TcOF4 (P63/m): theory against experiment

Volume. Calculations give 14.8 Å³/atom with r2SCAN+rVV10. Experiment gives 15.43 Å³/atom (diffraction).

Density. Calculations give 3.55 g/cm³ with r2SCAN+rVV10. In the lab it is 3.42 g/cm³ (single crystal, trimeric form, X-ray density, X-ray diffraction).